Simulation summary

(110) Cu2NiMo surface (P4mm), film thickness 5.5 Å / DFT (PBEsol) / computed Eg 0.00 eV
(100) Ga4YSr surface (I-4m2), film thickness 4.2 Å / HSE06 hybrid DFT / work function φ 3.29 eV
Na2ScCrO4 (P2/m) / DFT (PBEsol) / largest local spin magnetic moment μ_spin 2.525 μB
SnAu6Ag2 (Immm) / HSE06 hybrid DFT / V/N 18.2 Å^3/atom
(001) MnMgF4 surface (C2/c), film thickness 5.5 Å / HSE06 hybrid DFT / electron affinity 2.20 eV
AlGa7Te3Se5 (P3m1) / MACE-MPA-0+D3(BJ) (machine-learned potential) / ΔHf -0.49 eV per atom
InNi4Ca2Sb3 (C222), barium on the calcium site, 1 out of 6 / AM05 (remark: doubtful: it includes the strain energy of another functional's geometry) / energy of substitution 0.12 eV
scandium(I) chloride (R-3m), 2D form, number of layers: 3 / r2SCAN+D3(BJ) / computed Eg 0.00 eV
Ga2Co (P2_1/m), aluminum on the gallium site (11-fold site), 1 out of 24 / r2SCAN meta-GGA / energy of substitution -0.39 eV
La8PtAu2 (C2/m) / r2SCAN meta-GGA / D(E) averaged from about 0.4 eV below to about 0.4 eV above EF 0.958 states/eV per atom
delafossite AgInO2 (R-3m), V substituting for Ag, 1 in 13 / DFT-LDA (remark: doubtful: the moment doesn't fit the electron count, so bands are partly filled on this k-mesh) / net μ_spin per cell 2.66 μB / largest local spin magnetic moment μ_spin 2.608 μB
K2MgH4Cr2O10 (P-1), tungsten on the chromium site, 1 out of 6 / DD-r2SCANH / computed widest gap in the density of states around EF 6.563 eV / computed E_LUMO − E_HOMO 6.563 eV
(110) AuPt3 surface (Pmmm), film thickness 9.1 Å / AM05 (remark: doubtful: it includes the strain energy of another functional's geometry) / γ_surf 1.84 J/m^2
(110) Ag2BaSiSe2Te2 surface (Fmm2), film thickness 7.3 Å / HSE06 hybrid DFT / γ_surf 0.18 J/m^2
IrRuMo4Ta2 (Pmmm) / DFT (PBEsol) / ΔHf -0.13 eV per atom
VTe4 (P4/nbm), sheet, 2 layers / r2SCAN+D3(BJ) / D(E) averaged from about 0.2 eV below to about 0.2 eV above EF 0.157 states/eV per atom / spin polarization near EF 33.15 % / largest local spin magnetic moment μ_spin 1.800 μB
PtV2Si2 (P4/mbm), hafnium on the vanadium site, 1 out of 12 / PET-OMat-S (machine-learned potential) / energy of substitution -0.74 eV
Pt2TiSSe5 (P3m1), iodine on the sulfur site, 1 out of 4 / HSE06+D3(BJ) / energy of substitution 0.84 eV
Al3Co3Ti2 (P4mm), lead on the aluminum site (12-fold site), 1 out of 12 / DFT-LDA (remark: doubtful: it includes the strain energy of another functional's geometry) / energy of substitution 1.67 eV
r-BN (R3m) / r2SCANh / computed widest gap in the density of states around EF 5.375 eV / computed E_LUMO − E_HOMO 5.375 eV; vs measured: optical gap = 5.95 eV (3-layer polytype, 8 K, micro-photoluminescence)
cobalt digermanide, (100)-oriented film, approximately 7 Å thick, with Ir on the outermost Co sites / HSE06 hybrid DFT / work function φ 4.86 eV
digallium trisulfide, zinc on the gallium site (6-fold site) in a sheet, 1 out of 16 / DFT (PBEsol) / computed widest gap in the density of states around EF 1.873 eV / computed E_LUMO − E_HOMO 0.000 eV
(110) Al5NiCo4 surface (P4/mmm), film thickness 6.0 Å / HSEsol / D(E) averaged from about 0.2 eV below to about 0.2 eV above EF 0.270 states/eV per atom
zircon-type lutetium vanadate / r2SCAN meta-GGA / 50th-percentile optical transition energy 7.272 eV